formula; space group; case; method; remark; result; experiment
GeSb2S2Te2; R3m; nanosheet, 1L; DFT-LDA; doubtful; CBM depth below vacuum 4.97 eV; -
Re3S4Cl; P-1; -; PBE+D3(BJ); -; "lattice parameter a 6.336 Å; unit cell dimension b 6.388 Å; length of lattice vector c 8.573 Å; crystallographic density Dx 7.492 g/cm³; ⟨dNN⟩ 2.378 Å; average interlayer spacing 7.928 Å"; -
CoFeBeSi; F-43m; (1 1 0) surface, film 7.5 angstroms in thickness; DFT (PBE); doubtful: it includes the strain energy of another functional's geometry; γ_surf 2.80 J m-2; -
1T-TiSe2; -; -; rev-vdW-DF2; -; "density of states within about 0.2 eV of the Fermi energy 0.302 states/eV per atom; ⟨vF⟩ 3.809 10⁵ m/s"; -
SnSi2C3; Imm2; V_{C}× (4-fold site), 30-atom supercell, elemental reference states; MS2; doubtful: it includes the strain energy of another functional's geometry; energy of formation 2.02 eV; -
GaIn3N4; R3m; (11-20) surface, film 8.6 angstroms in thickness; DFT (PBEsol); -; CBM depth below vacuum 4.75 eV; -
Si7C; Amm2; O_{i}×, 32 atoms/cell; GFN1-xTB (tight binding); -; density of states within about 0.4 eV of the Fermi energy 0.165 states/eV per atom; -
BN; P-6m2; nanosheet, thickness of 3 layers; DFT-LDA; -; VBM depth below vacuum 6.07 eV; -
NiFeB2; P2_1/m; -; DFT (PBEsol); -; "lattice parameter a 3.928 Å; unit cell dimension b 3.014 Å; length of lattice vector c 5.230 Å; crystallographic density Dx 7.304 g/cm³; ⟨dNN⟩ 1.948 Å; cell angle beta (conventional cell) 91.46 degrees"; -
Hf2S; Cmcm; Br_{S}, -0.75% (11-20) epitaxial strain, dopant fraction 1/8; PET-OMat-S (machine-learned potential); -; substitution energy E_sub 2.51 eV; -
alpha-SnO; P4/nmm; sheet, 1 layer; DFT-LDA; -; computed bandgap 2.99 eV; SnO (P4/nmm): optical gap 4.2 eV (nanostructure, 1 layer, electron energy-loss onset)
InYCl2; R3m; -; DFT-LDA; -; "density of states within about 0.2 eV of the Fermi energy 1.019 states/eV per atom; ⟨vF⟩ 1.684 10⁵ m/s"; -